KBa3La4V8O24 (space group P4/mmm) / r²SCAN / E_f -3.1 eV atom⁻¹
RhIrAl2 (space group P4/mmm), (102) surface / r²SCAN / surface formation energy 2.0 J m-2
Sr2Gd2O5 (space group Pbam) / r²SCAN / calculated minimum vertical gap between the valence and conduction bands 3.58 eV
AgIn(SeO₄)₂ (space group C2/m) / HSE06 / calculated bandgap 2.8 eV
Fe₂GaVO₆ (space group P2₁/m) / r2SCAN+U / volume per atom 11 Å3/atom
MnAl₄ (space group Cmcm) / r²SCAN / largest atom-resolved magnetic moment 2.58 μ_B / magnetisation μ0M 0.00 T / absolute value of the spin polarization at EF 0.00 %
LaOs₃O₉ (space group P3̄c1) / HSE06 / E_f -1.4 eV atom⁻¹
Ba₂Ag(PO₄)₂ (space group C2/m) / HSE06 / calculated bandgap 2.2 eV
Ti₇Te₈ (space group P3m1) / r2SCAN+rVV10 / E_f -0.8 eV atom⁻¹
Ni₂Pd₆Te (space group I4/mmm) / PBEsol / mass per unit volume 11.04 g/cm3 / electronic density of states at the Fermi level N(EF) 1.24 per eV per atom
Cr₃FeNiSiC (space group F4̄3m) / r²SCAN / B0 173 GPa
CaZn2O3 (space group P3m1) / r²SCAN (remark: the magnetic order is undecided) / largest atom-resolved magnetic moment 0.20 μ_B / magnetisation μ0M 0.01 T / absolute value of the spin polarization at EF 71 % / energy by which FM order is favored over the best competing order 4 meV per magnetic atom
InMoO₃ (space group R3c) / r2SCAN+U (remark: the magnetic order is undecided) / magnetic moment 0.6 Bohr magnetons per atom
CsIO₃ (space group R3m), start: r²SCAN / GW (G₀W₀@r2SCAN) / calculated bandgap 5.6 eV [observed: band gap 4.2 eV (powder)]
Ba₂OsC₂ (space group I4/mmm) / r²SCAN / E_f 0.2 eV atom⁻¹
La₃Mn₂N₆ (space group I4/mmm) / r²SCAN / E_f -1.1 eV atom⁻¹
Cu₅Ti₅Ta₄VO₂₅ (space group P2₁) / r²SCAN / mass per unit volume 5.35 g/cm3 / decomposition energy ΔEd (compound minus competing phases) 56 meV per atom / energy of cohesion 6.36 eV atom⁻¹
Al₂WO₅ (space group P4/mmm) / r²SCAN / E_f -2.6 eV atom⁻¹
MnZn2As2 (space group R-3m) / r²SCAN / E_f -0.2 eV atom⁻¹
V5MoO12 (space group I41md) / r2SCAN+U (remark: not an altermagnet) / current spin polarization along the optimal direction 0.00 % / maximum altermagnetic splitting ΔE_max 0.00 eV / mean altermagnetic spin-splitting energy ⟨ΔE⟩ 0.000 eV
Ca₂Sc₂O₅ (space group Cmcm) / r²SCAN / E_f -3.6 eV atom⁻¹
Mn₄Co (space group R3̄m) / r²SCAN / largest atom-resolved magnetic moment 3.56 μ_B / magnetisation μ0M 0.00 T / absolute value of the spin polarization at EF 0.00 % / energy by which FM order is favored over the best competing order -187 meV per magnetic atom
Ge₅Si₃O₁₆ (space group C2) / r²SCAN / mass per unit volume 3.37 g/cm3 / decomposition energy ΔEd (compound minus competing phases) 56 meV per atom / energy of cohesion 5.50 eV atom⁻¹
La5Al12 (space group I-4m2) / r²SCAN / B0 68 GPa